Computed values

Calculations on Fe2CoNi [P4/mmm] (+1% biaxial strain in the (001) plane) with PBE yield a volume per atom of 11.6 A^3/atom. With PBEsol, we obtain for wurtzite aluminum antimonide [P6₃mc, hexagonal] a volume per atom of 29.0 A^3/atom. As measured, AlSb (F-43m) has a volume of 28.86 Å³/atom (diffraction). With r²SCAN+rVV10, we obtain for CuAu-ordered GaP₀.₅As₀.₅ ((001) biaxial strain, ε = -0.5%) a volume per atom of 21.2 A^3/atom. With MACE-MPA-0 (machine-learned potential), we obtain for VO2 [I41/amd] a volume per atom of 11.6 A^3/atom. In the lab, VO2 (P21/c) shows a volume of 9.84 Å³/atom (diffraction). Calculations on IrCuAl [P3m1] with PET-OMat-S (machine-learned potential) yield a volume per atom of 13.9 A^3/atom. Calculations on ordered Mg₀.₇₅Zn₀.₂₅O [Pm3̄m, cubic] with PBEsol yield a volume per atom of 9.5 A^3/atom. With PBEsol, we obtain for Ba₂AlSbO₆ [P4/mmm, tetragonal] a volume per atom of 12.7 A^3/atom. With PBEsol, we obtain for TaWTi₂N₄ [P3m1, trigonal] (under uniaxial strain of +0.8% in the [0001] direction) a volume per atom of 10.0 A^3/atom. Calculations on chalcopyrite CuTlSe₂ with PBEsol yield a volume per atom of 25.1 A^3/atom. In the lab, CuTlSe2 (I-42d) shows a volume of 24.81 Å³/atom (diffraction). With PET-OMat-S (machine-learned potential), we obtain for HfZr₂CN₂ [P3m1, trigonal] a volume per atom of 12.3 A^3/atom. Calculations on ordered Ta₀.₇₅Nb₀.₂₅ [Cmmm, orthorhombic] with r2SCAN yield a volume per atom of 18.1 A^3/atom. With PBEsol, we obtain for lanthanum lutetium oxide [P3m1, trigonal] a volume per atom of 14.3 A^3/atom. With PBE, we obtain for TiSi₃O₈ [C2, monoclinic] a volume per atom of 16.6 A^3/atom. Calculations on beta-iron monoboride [Pnma, orthorhombic] with SevenNet-0 (machine-learned potential) yield a volume per atom of 8.5 A^3/atom. In the lab, it shows a volume of 8.23 Å³/atom (300 K, diffraction). With BLYP+D3(BJ), we obtain for moschelite (mercurous iodide) [I4/mmm, tetragonal] (under uniaxial strain of +0.75% in the [100] direction) a volume per atom of 31.2 A^3/atom. As measured, unstrained HgI (I4/mmm) has a volume of 34.92 Å³/atom (150 K, diffraction). With PBEsol, we obtain for In₂GaAlO₆ [R3, rhombohedral] ((0001) biaxial strain, ε = +1%) a volume per atom of 10.9 A^3/atom.